First-principles data

crystal  space group  system  theory  volume [Å^3/atom]  experiment
R8 germanium  No. 148  -  DFT (PBEsol)  20.6  Ge (Fd-3m): volume = 22.63 Å³/atom (diffraction)
ordered InSe0.5S0.5  No. 160  -  optB88-vdW  28.8  -
K2PbClF6  No. 225  at 2 gigapascals  DFT (PBEsol)  19.4  -
CuO  P63mc  -  rev-vdW-DF2  11.3  CuO (C2/c): volume = 10.13 Å³/atom (diffraction)